Calculated properties

According to r²SCAN, Ni3Co3Ti2 [P63/mmc, No. 194] has a largest atomic magnetic moment of 1.25 μB, a net magnetization of 0.36 T, a magnitude of the spin polarization at the Fermi level of 75 % and an energy change from FM to the most stable non-FM ordering of 70 meV per magnetic atom. According to r²SCAN, L12 GaNi3 has a largest atomic magnetic moment of 0.38 μB, a net magnetization of 0.25 T, a magnitude of the spin polarization at the Fermi level of 59 % and an energy change from FM to the most stable non-FM ordering of 29 meV per magnetic atom. In the lab, GaNi3 (Pm-3m) shows a saturation moment per atom of 0.029 μB (doped with 0.1 at.% Fe; printed per Fe atom, magnetization). According to r2SCAN+U, CaFeMoSb2P6O24 [R3, No. 146] has a largest atomic magnetic moment of 4.05 μB, a net magnetization of 0.05 T and an energy change from FM to the most stable non-FM ordering of -10 meV per magnetic atom. According to r2SCAN+U, VCdO3 [P21/c, No. 14] has a largest atomic magnetic moment of 0.85 μB, a net magnetization of 0.22 T and an energy change from FM to the most stable non-FM ordering of 18.3 meV per magnetic atom. In experiments on VCdO3 (Pnma), the net moment is 0.2 μB/atom (roughly, at 2 K, by SQUID magnetometry, on a polycrystal). According to r²SCAN, Co3ThSi2 [P6/mmm, No. 191] (remark: the magnetic order is undecided) has a largest atomic magnetic moment of 0.39 μB, a net magnetization of 0.00 T, a magnitude of the spin polarization at the Fermi level of 0.00 % and an energy change from FM to the most stable non-FM ordering of -2 meV per magnetic atom. According to r²SCAN, MoNbAs2S4 [P21/m, No. 11] (remark: the magnetic order is undecided) has a largest atomic magnetic moment of 0.17 μB, a net magnetization of 0.00 T, a magnitude of the spin polarization at the Fermi level of 0.00 % and an energy change from FM to the most stable non-FM ordering of -2 meV per magnetic atom. According to r²SCAN, Y2CaC [R-3m, No. 166] has a largest atomic magnetic moment of 0.54 μB, a net magnetization of 0.00 T, a magnitude of the spin polarization at the Fermi level of 0.00 % and an energy change from FM to the most stable non-FM ordering of -30 meV per magnetic atom. At the r²SCAN level, Al3Fe3Nb2 [R-3m, No. 166] shows a largest atomic magnetic moment of 2.39 μB, a net magnetization of 0.00 T, a magnitude of the spin polarization at the Fermi level of 0.00 % and an energy change from FM to the most stable non-FM ordering of -51 meV per magnetic atom.